Computed values

Q: What does PET-MAD-S 1.6+D3(BJ) (machine-learned potential) give for ordered Cd₀.₅Zn₀.₅S₀.₅Se₀.₅ (Cm) (-1.5% biaxial strain in the (010) plane)?
A: The cell volume per atom is 23.2 Å^3/atom.

Task: estimate the optB88-vdW result for cubic niobium carbide.
Answer: cell volume per atom 11.4 Å^3/atom
Measurements on NbC (Fm-3m) find a volume of 11.16 Å³/atom (diffraction).

Task: estimate the PBE result for ordered InP₀.₅Sb₀.₅ (R3m) (at 4 GPa).
Answer: cell volume per atom 29.0 Å^3/atom

Q: What does SevenNet-0 (machine-learned potential) give for CoAu₂Cu (C2/m) (+2% biaxial strain in the (100) plane)?
A: The cell volume per atom is 15.4 Å^3/atom.

Task: estimate the PBEsol result for Y2Ti2O5Se2 (I4/mmm) (at 4 GPa).
Answer: cell volume per atom 14.8 Å^3/atom

Task: estimate the SevenNet-0 (machine-learned potential) result for AgAl (P-6m2).
Answer: cell volume per atom 17.0 Å^3/atom
As measured, AgAl (R-3m) has a volume of 17.18 Å³/atom (diffraction).

Task: estimate the MACE-MPA-0 (machine-learned potential) result for Ga₃PAsBi (Imm2).
Answer: cell volume per atom 25.4 Å^3/atom

Q: What does r²SCAN give for Ag5PS4Cl2 (Amm2)?
A: The cell volume per atom is 21.5 Å^3/atom.
As measured, Ag5PS4Cl2 (Amm2) has a volume of 21.53 Å³/atom (diffraction).